Computed values

WC-type molybdenum phosphide | PET-OMat-S (machine-learned potential) | V/N: 14.5 Å³ per atom; vs experiment: volume 14.35 Å³/atom (diffraction)
Pt3Cd3Sn2 [Pmm2, #25] | DFT (PBE) | V/N: 21.4 Å³ per atom
BaSrHfNbO6 [F-43m, #216] | r2SCAN meta-GGA | V/N: 13.8 Å³ per atom
In2Ga2As3P [P3m1] | SCAN | V/N: 24.8 Å³ per atom
lithium metasilicate [Cmc21, #36], under biaxial strain of -2.4% in the (100) plane | r2SCAN meta-GGA | V/N: 9.4 Å³ per atom; vs experiment: unstrained Li2SiO3 (Cmc21): volume 9.84 Å³/atom (diffraction)
YInGa2O6 [R3, #146], under biaxial strain of +2% in the (10-10) plane | SevenNet-0 (machine-learned potential) | V/N: 12.3 Å³ per atom
BiSbSeTe2 [Cm, #8] | PET-OMat-S (machine-learned potential) | V/N: 34.5 Å³ per atom
Ga2AlN3 [P63mc, #186] | DFT-LDA | V/N: 10.8 Å³ per atom